Within r²SCANh, CuO4S in No. 62 is found to have a spin magnetic moment μS on the copper atom of 0.77 μ_B. Measurements on CuO4S (Pnma) find an ordered moment of 1 μB (powder, for Cu, neutron diffraction).

Cl4Cs2Cu in No. 62 was studied in GGA-PBEsol, where its spin magnetic moment μS on the copper atom equals 0.48 μ_B.